Computed values

KTlCl2 (P4/mmm) was studied in PBEsol (remark: doubtful: it includes the strain energy of another functional's geometry), where its excess enthalpy over a mechanical mixture of Fm-3m KCl and Fm-3m TlCl equals -6.809 meV per atom.

NiAs-type SnCu was studied in PET-OMAD-S (machine-learned potential), where its enthalpy of formation equals -0.1 eV/atom.

A neutral N vacancy in Mg2AlN2I (I-4m2) (30-atom cell) was studied in PBEsol (remark: doubtful: the moment doesn't fit the electron count, so bands are partly filled on this k-mesh), where its net μ_spin per cell equals 0.850 μB and its maximum spin magnetic moment on a single atom equals 0.065 μB.

As measured, CdF2 (Fm-3m) has an ionisation energy of 11.7 eV (photoemission threshold, Ar-sputtered and annealed surface, UPS). A (110) slab of fluorite CdF2 (t_film = 15.2 Å) was studied in r2SCAN+D3(BJ), where its ionization potential (IP) equals 7.6 eV.

Within PBE, the (11-20) surface of MgScAlO4 (R3m) (6.5 Å film) is found to have an ionization potential (IP) of 5.8 eV.

As measured, BPS4 (alloy, Ibam) has a band gap of 3.3 eV (UV-vis-NIR spectroscopy). Within PBE0@PBE, BPS4 (I-4) is found to have a calculated Eg (direct) of 4.217 eV.

A (11-20) slab of InAl2P2As (P3m1) (t_film = 10.0 Å) was studied in PBEsol, where its CBM depth below vacuum equals 4.5 eV.

Within HSE06@PBE, In2Ga2AlAs5 (Cm) is found to have a calculated Eg (direct) of 1.202 eV.

An Al substitutional on Co (AlCo) in RuCo2NiSi8 (P4/mmm) (on 1 of 4 sublattice sites) was studied in PBEsol, where its energy of substitution equals 2.2 eV.

In substituting for Si (site 4 of 5) in SnSi5 (P-3m1) (1 in 30) was studied in r2SCAN, where its density of electronic states g(E) within roughly 0.4 eV on either side of the Fermi level equals 0.092 states/eV per atom.

Within r2SCAN, neutral Ti on the Hf site (TiHf) in HfTiN (Cmmm) (24 atoms/cell) is found to have a mean outward relaxation of the nearest neighbours around the defect of -0.047 Å and a largest displacement of a host atom of 0.062 Å.

A Hg substitutional on Li (HgLi) (site 2 of 2) in Li4AgCl5 (R-3m) (on 1 of 12 sublattice sites) was studied in HSE06, where its calculated largest spacing between adjacent energy levels near the Fermi level equals 2.205 eV and its calculated HOMO-LUMO energy gap ΔEHL equals 0.000 eV.

Within PBE, the (110) surface of NbWCr2N2 (P4mm) (8.5 Å film) (remark: doubtful) is found to have a surface energy per unit area of 1.9 J/m2.

A (100) slab of Fe4Co (C2/m) (t_film = 17.1 Å) was studied in PBEsol, where its electron spin polarization in an energy window around EF equals -5.42 % and its maximum spin magnetic moment on a single atom equals 2.778 μB.

Within PBE, FePtPdNi (Pmmm) is found to have a cell length a of 3.673 Å, a length of lattice vector b of 3.844 Å and a lattice constant c of 3.868 Å.

A (100) slab of LaNi2Ge2 (I4/mmm) (t_film = 4.2 Å) was studied in r2SCAN (remark: doubtful), where its density of electronic states g(E) within roughly 0.2 eV on either side of the Fermi level equals 0.803 states/eV per atom.

A (11-20) slab of ordered GaP0.4As0.6 (R3m) (t_film = 4.0 Å) was studied in LDA, where its CBM depth below vacuum equals 3.9 eV.

Within PET-OMAD-S (machine-learned potential), a neutral vacancy on the Ta sublattice (VTa) in 2H-TaS2 (P63/mmc) (supercell size: 24 atoms, chemical potential limit: S-rich) (remark: doubtful: it includes the strain energy of another functional's geometry) is found to have a formation enthalpy of 2.3 eV.

Within MACE-MPA-0 (machine-learned potential), a neutral vacancy on the As sublattice (VAs) (site 6 of 6) in In2Ga3AlAs6 (Cm) (36-atom cell, chemical potentials of the pure elements) is found to have a formation enthalpy of 3.4 eV.

A 2D form of InSbSTe2 (R3m) (2 monolayers) was studied in HSE06@PBE (remark: doubtful), where its ionization potential (IP) equals 5.6 eV.

Within PBEsol, a (100)-cut slab of ordered NiGe0.5Si0.5 (around 9 angstroms thick, outermost germanium swapped out for vanadium) is found to have a workfunction of 4.2 eV.

Within r2SCAN, ordered Sc0.6In0.4N (Immm) is found to have a cell length a of 3.246 Å, a length of lattice vector b of 4.579 Å, a lattice constant c of 16.10 Å, a calculated density of 6.032 g/cm^3, a mean nearest-neighbour (NN) spacing of 2.262 Å and a minimum atomic pair distance r_min of 2.235 Å.

Within LDA, a sheet of alpha-ZrNI (Pmmn) (1 layer) is found to have a cleavage energy of 0.2 J/m2.

Within r2SCAN, a (111)-cut slab of Ag (around 12 angstroms thick, outermost silver swapped out for copper) (remark: doubtful) is found to have a workfunction of 4.4 eV.